First-principles data

* Mg3GaAlO6 [R3m, rhombohedral]: MACE-MPA-0 (machine-learned potential) G_VRH 42.24 GPa, Hill Young's modulus E_H 115.7 GPa, c11 205.5 GPa, c12 152.9 GPa, c13 89.55 GPa, c33 255.4 GPa
* CdZn3S2Se2 [P3m1]: PET-OMAD-S (machine-learned potential) c44 23.05 GPa
* antiperovskite La3AlC: r2SCAN meta-GGA density of states N(E) averaged over approximately E_F ± 0.2 eV 0.627 states/eV per atom
* Sc5YN6 [P4/mmm]: PBE0 calculated E_g 1.5 eV
* BiMn5Co2O12 [C2/m, monoclinic]: PBE+U net spin moment 1.2 μ_B/atom
* Ti2CdSi [P4/mmm, tetragonal]: PET-OMAD-S (machine-learned potential) average volume per atom 16 Å3/atom
* Fe4Pt [I4/mmm, tetragonal]: revPBE net spin moment 2.3 μ_B/atom
* ordered Sn0.5Si0.5O2 [Cmmm, orthorhombic], uniaxial [100] strain of +1.6%, laterally clamped: CHGNet 0.3.0 (machine-learned potential) elastic strain energy 3.600 meV atom⁻¹, uniaxial tensile stress (negative in compression) 6.912 GPa
* TiTaGeSi3 [C2, monoclinic], -1.2% equibiaxial strain in (100): DFT (PBE) lattice constant a 4.873 Å, b 8.331 Å, cell parameter along the c axis 4.914 Å, mass density 7.313 g cm⁻³, mean NN distance 2.554 Å, smallest first-neighbour distance of silicon 2.521 Å
* WSbO4 [I41/a, tetragonal]: WC density of states N(E) averaged over approximately E_F ± 0.4 eV 0.443 states/eV per atom
* FeB-type YPt, -2.4% uniaxial deformation along [001]: r2SCAN meta-GGA lattice constant a 7.108 Å, b 4.552 Å, cell parameter along the c axis 5.430 Å, mass density 10.74 g cm⁻³, mean NN distance 2.839 Å, smallest first-neighbour distance of platinum 2.839 Å
* ZrNb [Cmmm]: r2SCAN meta-GGA transverse elastic wave velocity in the polycrystal 1.854 km s⁻¹, Debye temperature (elastic) 229.7 K; vs experimental value: Nb0.5Zr0.5 (alloy, bcc, Im-3m): Debye temperature 238 K (calorimetric)
* Bi2Fe4O9 [P21/c, monoclinic]: PBE+U formation energy per atom -1.7 eV atom⁻¹
* ordered Sn0.4Ge0.3Si0.3 [Imm2, orthorhombic], +0.75% uniaxial deformation along [001]: DFT (PBE) distance from Si to its farthest first-shell neighbor 2.628 Å, mean transverse strain ε_trans -0.217 %
* HfSnS4 [P3m1, trigonal], +2% (0001) biaxial strain, out-of-plane dimension fixed: PBE+D3(BJ) effective mass of electrons 0.60 m_0
* YGa2Al3N6 [P3m1, trigonal], +3% (11-20) biaxial strain, out-of-plane dimension fixed: PET-OMAD-S (machine-learned potential) elastic strain energy 25.20 meV atom⁻¹, mean biaxial stress (tension positive) 10.72 GPa
* ordered Ba0.5Sr0.5F2 [P4/mmm, tetragonal]: PET-MAD-S 1.6 (machine-learned potential) formation energy per atom -4.2 eV atom⁻¹
* Ca3HgO4 [P4/mmm, tetragonal]: HSE06@PBE calculated E_g (direct) 2.340 eV
* NaBiS2 (sodium bismuth sulfide) [Fdd2, orthorhombic]: HSE06@PBE calculated E_g 1.7 eV; vs experimental value: NaBiS2 (alloy, Fm-3m): band gap 1.4 eV (nanostructure, optical absorption)
* ordered ZrGe0.5Si0.5O4 [Cmm2, orthorhombic]: HSE03 calculated E_g (direct) 4.040 eV
* Cs2NaYF6 [Fm-3m], on the lattice of Cs2NaBiF6: DFT (PBE) calculated E_g (direct) 6.619 eV
* TaCuCoAl [P4mm]: DFT (PBEsol) resistivity–mean free path product in the basal plane 9.018 10⁻¹⁶ Ω m², Poisson's ratio (Voigt–Reuss–Hill average) 0.303, polycrystalline longitudinal elastic wave velocity v_l 5.348 km s⁻¹, transverse elastic wave velocity in the polycrystal 2.843 km s⁻¹, Debye temperature (elastic) 402.0 K
* ordered Ga0.5Al0.5As0.5Sb0.5 [P3m1, trigonal], +1.6% uniaxial deformation along [0001]: DFT (PBE) lowest zone-center optical phonon frequency (negative if imaginary) 53.98 cm^-1
* ordered Hf0.25Zr0.75O2 [Amm2, orthorhombic], at 15 gigapascals: PET-MAD-S 1.6 (machine-learned potential) average volume per atom 10 Å3/atom